First-principles data

With hybrid DFT (HSE06), we obtain for Cs3Ag3As2 (space group R-3m) (on the lattice of Cs3Ag3P2) a calculated direct band gap of 2.107 eV.
Calculations on ordered In0.5Ga0.5N (space group No. 156) (-3% uniaxial strain along [0001], other dimensions held) with r2SCANh yield a calculated direct band gap of 1.576 eV, an elastic strain energy of 13.09 meV atom⁻¹ and a stress along the uniaxial loading direction (positive for tension) of -10.31 GPa. In experiments on In0.5Ga0.5N (alloy, wurtzite, P63mc), the band gap is 1.75 eV (film, 295 K, optical absorption).
Calculations on ZrSn2S2Se4 (space group No. 156) (-2.4% uniaxial strain along [0001]) with DFT (r2SCAN) yield a calculated direct band gap of 1.243 eV.
Calculations on K2NiF4-type Ba2ZrO4 (-3% biaxial strain in the (001) plane) with evGW@r2SCAN yield a calculated direct band gap of 5.270 eV.